Simulation summary

We ran PET-OMat-S (machine-learned potential) on CrW2CN2 (Amm2, No. 38) (uniaxial strain ∥ [100]: +0.5%) and found that its atomic volume is 9.8 Å3/atom.
We ran PBEsol on cubic perovskite CsPbF3 (uniaxial strain ∥ [001]: -0.5%) (remark: without LO-TO splitting) and found that its ω_max(Γ) is 175 cm⁻¹.
We ran PBE on LaAlTa2S8 (Cm, No. 8) (biaxially strained by -3% in the (001) plane) and found that its energy difference ΔE with respect to the unstrained lattice is 13.19 meV per atom and its mean in-plane stress σ_∥ (positive = tensile) is -2.879 GPa.
We ran PBE on ZrVN2 (P4/mmm, No. 123) (with the lattice vectors of ZrTiN2) and found that its DOS within ~0.2 eV of E_F is 0.749 states/eV per atom, its mean Fermi speed is 3.369 10⁵ m/s, its spin polarization P close to the Fermi level is 52.91 %, its arithmetic mean of the Voigt and Reuss shear moduli is 133.6 GPa, its Hill-averaged Young's modulus is 331.2 GPa and its C11 is 379.4 GPa.
When Ni2GeSi (Pmc21, No. 26) is calculated with PBEsol, the distance from silicon to the furthest atom in its first coordination sphere is 2.748 angstrom.
We ran PBEsol+D3(BJ) on Li6O2ClBr (P4/mmm, No. 123) (under uniaxial strain of +3.6% in the [001] direction, other dimensions fixed) (remark: without LO-TO splitting) and found that its ω_max(Γ) is 592 cm⁻¹.
When WTi2CrN4 (P-3m1, No. 164) is calculated with revPBE (remark: not the ground state), the DOS within ~0.2 eV of E_F is 0.423 states/eV per atom, the spin polarization P close to the Fermi level is -12.87 % and the largest local spin magnetic moment μ_spin is 1.780 Bohr magnetons.
We ran HSEsol on a 2D slab of Bi2ScIn3Sb2Te12 (biaxial in-plane strain ε = +1.5%) (remark: doubtful) and found that its electron affinity χ is 5.12 eV.
When CoMoS2Se2 (Cm, No. 8) is calculated with rev-vdW-DF2, the E_f is -0.48 eV per atom.
When HfWO5 (Pmm2, No. 25) is calculated with PET-OMat-S (machine-learned potential), the bulk modulus is 171 GPa.
We ran PBE+D3(BJ) on Hf2ZrSe6 (P-3m1) (+1.2% biaxial strain in the (0001) plane) and found that its a is 3.767 angstrom, its lattice constant c is 18.11 angstrom, its D_calc is 6.880 g cm⁻³, its mean NN distance is 2.682 angstrom, its minimum first-shell coordination distance d_min of Hf is 2.677 angstrom and its distance from hafnium to the furthest atom in its first coordination sphere is 2.677 angstrom.
We ran PBE on Al4AsPS3 (P-6m2, No. 187) and found that its E_f is -0.45 eV per atom.
We ran r²SCAN on Ga3Al2N2As3 (R3m, No. 160) (uniaxial strain ∥ [0001]: -2.25%) and found that its DOS within ~0.2 eV of E_F is 0.069 states/eV per atom.
We ran PBE+D3(BJ) on WRe2SnTe8 (Pm, No. 6) and found that its DOS within ~0.4 eV of E_F is 0.627 states/eV per atom.
When Cu3Co2Ni (P4/mmm, No. 123) is calculated with EAM (force field), the arithmetic mean of the Voigt and Reuss shear moduli is 66.12 GPa, the Hill-averaged Young's modulus is 172.4 GPa, the C11 is 265.4 GPa, the C12 is 59.89 GPa, the C13 is 120.5 GPa and the C33 is 187.0 GPa.
We ran PET-OMat-S (machine-learned potential) on TiMoAl4 (F222, No. 22) and found that its atomic volume is 15.9 Å3/atom.
When InAlP2 (P-4m2, No. 115) (uniaxial strain ∥ [001]: -3%) is calculated with B3PW91, the calculated energy band gap is 2.84 eV. In the lab, In0.5Al0.5P (zincblende random alloy, F-43m) shows a smallest direct gap of 2.6 eV (film, low-temperature optical absorption).
When InSe (I4/mcm) (on the lattice of InTe) is calculated with PBEsol, the min. optical phonon freq. at Γ (imag. as negative) is -36.25 cm⁻¹.
We ran HSE06 on a 2D slab of ScSbSeTe2 (remark: doubtful) and found that its electron affinity χ is 4.95 eV.
We ran r²SCAN on filled skutterudite NaCo4Sb12 and found that its atomic volume is 22.3 Å3/atom.
We ran vdW-DF on Li2Mn3VO8 (C2/m, No. 12) and found that its atomic volume is 10.6 Å3/atom.
We ran rev-vdW-DF2 on V2WMoTe8 (Pmm2) (-0.75% biaxial strain in the (010) plane) and found that its energy difference ΔE with respect to the unstrained lattice is 1.234 meV per atom and its mean in-plane stress σ_∥ (positive = tensile) is -1.055 GPa.
When SnSi2Ge3 (Cc) is calculated with revPBE, the E_f is 0.05 eV per atom.
We ran PET-OMat-S (machine-learned potential) on CaCd2 (P63/mmc, No. 194) and found that its bulk modulus is 37 GPa.